CaCO3 (P212121): theory against experiment

Volume
- lab: 12.11 Å³/atom (diffraction)
- calculated, r2SCAN meta-GGA: 10.38 Å³/atom
- calculated, GGA-PBE: 12.72 Å³/atom
- calculated, HSE06 hybrid DFT: 12.43 Å³/atom